Calculated properties

We ran MS2 on CoSnO₂ [Pmmm] and found that its maximum site-projected spin moment is 2.231 Bohr magnetons.
When TiZrMgBaO₆ [F4̄3m] is calculated with MACE-MPA-0 (machine-learned potential), the wavenumber of the lowest-lying optical phonon at the Brillouin zone centre (negative if imaginary) is -246.8 cm-1.
When WAs [P63mc] is calculated with PBE, the formation energy from the elements is 0.5 eV per atom.
We ran PBE+U on Ga₁₀PdGd₂ [I4/mmm] and found that its magnetization M is 0.0 μB per atom.
We ran EAM (force field) on Cu₂AgCo₂ [R3̄m] and found that its wavenumber of the lowest-lying optical phonon at the Brillouin zone centre (negative if imaginary) is 44.64 cm-1.
When L12 AgPt3 [Pm-3m] is calculated with SCAN, the D(E) averaged from about 0.4 eV below to about 0.4 eV above EF is 0.759 states/eV per atom.
When TiO₂ (titanium dioxide) [P3₂21] is calculated with MACE-MPA-0 (machine-learned potential), the cell volume per atom is 20 Å3/atom. Experiment gives TiO2 (P42/mnm) a volume of 10.41 Å³/atom (diffraction).
We ran PBEsol on Hg₆S₄SeTe [P3m1] and found that its Hill shear modulus is 13.90 GPa, its E_Hill is 38.39 GPa, its stiffness matrix element C11 is 73.44 GPa, its stiffness matrix element C12 is 47.86 GPa, its stiffness matrix element C13 is 38.81 GPa and its stiffness matrix element C33 is 87.73 GPa.
We ran PBEsol on W₅Ge₃Si₇ [Fmm2] ((001)-plane biaxial strain: +2.25%) and found that its D(E) averaged from about 0.4 eV below to about 0.4 eV above EF is 0.170 states/eV per atom.
We ran PBE on NiMn₄Y [Cmcm] and found that its magnetization M is 1.1 μB per atom.
We ran SevenNet-0 (machine-learned potential) on TiBa₃O₅ [I4/mcm] and found that its wavenumber of the lowest-lying optical phonon at the Brillouin zone centre (negative if imaginary) is -75.56 cm-1.
When TaMoSe2Te2 [P3m1] (+2.4% biaxial strain in the (0001) plane) is calculated with LDA, the cell volume per atom is 23 Å3/atom.
When orthorhombic barium chloride is calculated with HSE06, the calculated bandgap is 6.4 eV.
We ran PET-OMat-S (machine-learned potential) on InGa4AlSb6 [Cm] (-1.5% biaxial strain in the (001) plane) and found that its energy relative to the unstrained structure is 3.515 meV/atom and its mean in-plane normal stress in the tension-positive convention is -1.247 GPa.
We ran PBE+D3(BJ) on Zn₄MgO₅ [R3̄m] and found that its me* is 0.20 m_e.
When TaNO [C2/m] (+0.8% uniaxial strain along [001]) is calculated with PBEsol, the energy relative to the unstrained structure is 0.717 meV/atom and the longitudinal stress in uniaxial tension (+) or compression (−) is 2.265 GPa.
We ran LDA on gamma-Zn₃P₂O₈ (uniaxial strain ε = -1% along [010]) and found that its cell volume per atom is 12 Å3/atom. Experimentally, unstrained Zn3P2O8 (C2/c) has a volume of 12.80 Å³/atom (diffraction).
We ran PET-OMat-S (machine-learned potential) on GeS (germanium monosulfide) [P6₃/mmc] (remark: doubtful: it includes the strain energy of another functional's geometry) and found that its ΔE (vs. Pnma phase) is 114.4 meV/atom.
When a sheet of CuNiO4 (+2% biaxial strain in its plane) is calculated with PBEsol, the magnetization M is 0.1 μB per atom.
When SiGe [Pmma] ((001)-plane biaxial strain: -1%) is calculated with PBE, the energy relative to the unstrained structure is 2.136 meV/atom and the mean in-plane normal stress in the tension-positive convention is -1.501 GPa.
We ran r2SCAN on CaAl2Si2-type Cd₂BaAs₂ and found that its stiffness matrix element C33 is 87.25 GPa, its stiffness matrix element C44 is 26.47 GPa, its VRH Poisson's ratio is 0.253, its polycrystalline longitudinal sound velocity is 3.829 km s⁻¹, its transverse acoustic velocity vT in polycrystalline form is 2.203 km s⁻¹ and its Debye temperature from elastic wave velocities is 240.8 K.
When Ni₇Co₂Y₃ [R3̄m] is calculated with PBE, the maximum site-projected spin moment is 1.410 Bohr magnetons.
We ran GLLB-SC on BaSrTi₂O₆ (BST50) [I4mm] and found that its calculated lowest direct band-gap energy E_dir is 3.890 eV. In experiments on BaSrTi2O6 (alloy, Pm-3m), the smallest direct gap is 3.96 eV (film, optical transmittance).
When Mn2AuZn [P4/mmm] is calculated with PBE (remark: not the ground state), the a-axis length is 3.171 angstrom, the c-axis lattice parameter is 6.119 angstrom, the mass density is 10.04 g cm⁻³, the average nearest-neighbour interatomic distance is 2.693 angstrom, the minimum first-shell distance around Au is 2.761 angstrom and the maximum first-shell Au–neighbour separation r_max is 3.171 angstrom.